Simulation summary

Task: estimate the r2SCAN result for Zr2TaTe6 (space group C2/m).
Answer: E_form -0.82 eV per atom

Task: estimate the Eliashberg theory (on r2SCAN's linear response, with PBEsol's spin-orbit correction) result for TiVSnC (space group P-3m1).
Answer: λ⟨ω²⟩ (r2SCAN, with any SOC correction) 482 meV² and logarithmic average phonon frequency ω_log 28.0 meV

Q: What does the Bethe-Salpeter equation (on r2SCAN's bands) give for Nd(OH)2F (space group P21/m)?
A: The BSE binding energy of the lowest singlet exciton is 0.942 eV, the first bright exciton's oscillator strength in its most strongly absorbed polarisation is 4.56 per nm³, the total oscillator strength density of the lowest-lying bright exciton is 1.52 per nm³, the energy of the first non-dark singlet exciton relative to the lowest singlet is 0.000 meV and the energy of the first bright exciton relative to the lowest singlet exciton is 0.000 meV.

Task: estimate the r2SCAN result for AuCu3-type ScIn3 (space group Pm-3m).
Answer: net magnetic moment μ 0.00 μ_B/atom

Q: What does r2SCAN give for AgMgGaTe3 (space group Cc)?
A: The density is 5.09 g/cm³, the ΔE vs. competing phases is 23 meV/atom and the cohesive energy of the solid is 2.93 eV per atom.

Task: estimate the r2SCAN+rVV10 result for Zn5Al2S8(001) surface (space group I-4m2).
Answer: γ_surf 0.83 J/m2

Task: estimate the r2SCAN, with independent particles result for LaNb8O14 (space group Pbam).
Answer: thin-film extinction coefficient (k) at λ = 365 nm 1.29 and n (film, λ = 365 nm) 2.38

Task: estimate the r2SCAN result for Y5BS4(110) surface (space group I4/m).
Answer: work function Φ 2.43 eV

Task: estimate the r2SCAN result for La3SnO2 (space group I4/mmm).
Answer: width of the photon-energy interval showing hyperbolic behaviour 0.00 eV, CIELAB chroma C*ab 8, L* colour parameter 70.7, a* value 0.00, yellowness (b*) -8 and smallest principal plasma frequency ħω_p 2.02 eV

Q: What does r2SCAN give for α-GaAsO4 (space group P3121)?
A: The largest principal value of the r2SCAN BTE lattice thermal conductivity tensor at room temperature is 5.79 W/(m K).

Task: estimate the r2SCAN+rVV10 result for triclinic CaGe2O5.
Answer: G-modulus 71 GPa and elastic modulus (E) 182 GPa

Q: What does r2SCAN give for ordered Mg0.2Cd0.8O (space group P3m1)?
A: The calculated minimum direct energy gap is 0.15 eV.

Q: What does r2SCAN+rVV10 give for BiSbTeSe2 (space group R3m)?
A: The density is 6.80 g/cm³, the ΔE vs. competing phases is -2 meV/atom and the cohesive energy of the solid is 2.95 eV per atom.

Task: estimate the r2SCAN result for Ag7Te2Br3 (space group Cmc21).
Answer: net magnetic moment μ 0.00 μ_B/atom

Q: What does Boltzmann equation in r2SCAN, with Be's mass set to 112.4 give for ordered BeGeAs0.5P1.5 (space group C2) (temperature: 300, mass of: Be, mass: 112.4)?
A: The share of κ_lat due to interband phonon tunnelling at room temperature (r2SCAN, Boltzmann equation, mass substitution on one element) is 0.16 %, the Γ_4ph/Γ_total of heat-carrying phonons at room temperature (r2SCAN, BTE, mass of one element changed) is 5.0 %, the phonon MFP at 50% κL accumulation at room temperature from the r2SCAN BTE with the atomic mass of one element modified is 305.5 nm, the lattice thermal conductivity along the a axis at room temperature from the Boltzmann transport equation in r2SCAN with the atomic mass of one element changed is 32.23 W/(m K), the b-direction κph at room temperature from the Peierls–Boltzmann equation at the r²SCAN level, with one element assigned a different atomic mass is 31.12 W/(m K) and the lattice thermal conductivity along the c axis at room temperature (BTE, r2SCAN, one element's mass modified) is 33.90 W/(m K).

Q: What does r2SCAN give for Sc3GeN2 (space group P63/mmc)?
A: The relative spread of the superconducting gap over the Fermi surface (r2SCAN, with any SOC correction) is 245 %, the London magnetic penetration depth of the defect-free crystal (r2SCAN plus any SOC correction) is 64 nm, the r2SCAN superconducting coherence length in the clean limit, including any spin-orbit correction is 2846 nm, the λ⟨ω²⟩ (r2SCAN, with any SOC correction) is 217 meV² and the ω_log (r2SCAN, with any SOC correction) is 11.1 meV.

Q: What does r2SCAN+rVV10 give for the (110) surface of CaBi2Nb2O9 (space group Cmc21) (remark: perhaps lowered by a distortion)?
A: The γ_surf is 1.17 J/m2.

Q: What does r2SCAN give for Sc3CuGa2 (space group P-3m1)?
A: The bulk modulus is 89 GPa.

Task: estimate the HSE06 result for Bi2CuFeO6 (space group R3) (remark: without scattering by spins, k-mesh untested).
Answer: κph(300 K) along a from HSE06 Boltzmann transport calculations 3.50 W/(m K), lattice thermal conductivity along the b axis at room temperature from the Boltzmann transport equation with HSE06 3.50 W/(m K), BTE-predicted c-direction phonon thermal conductivity κph at room temperature in HSE06 2.53 W/(m K), direction-averaged LTC in the isotopically pure limit at room temperature (phonon BTE at the HSE06 level) 3.18 W/(m K) and BTE-calculated κ_latt in the direction of easiest heat flow at room temperature (DFT-HSE06) 3.50 W/(m K)

Task: estimate the r2SCAN result for MgMnGe (space group P4/nmm).
Answer: cell volume per atom 17.5 Å^3/atom
When it is measured, the volume is 17.14 Å³/atom (diffraction).

Q: What does HSE06+D3 give for Al2(CN2)3 (space group R-3c)?
A: The E_form is -0.46 eV per atom.

Q: What does r2SCAN+U give for Ni(BF4)F (space group C2/c)?
A: The highest magnetic moment on any atom is 1.74 μB, the saturation magnetization is 0.00 T and the energy by which FM order is favored over the best competing order is -11 meV per magnetic atom.

Task: estimate the r2SCAN result for the (0001) surface of ZnNb3Se6 (space group P6322).
Answer: work function Φ 4.54 eV

Task: estimate the r2SCAN result for TiMn2Ga5 (space group I4/mmm).
Answer: highest magnetic moment on any atom 3.19 μB, saturation magnetization 0.59 T, Fermi-level spin polarization magnitude 24 % and energy by which FM order is favored over the best competing order 14 meV per magnetic atom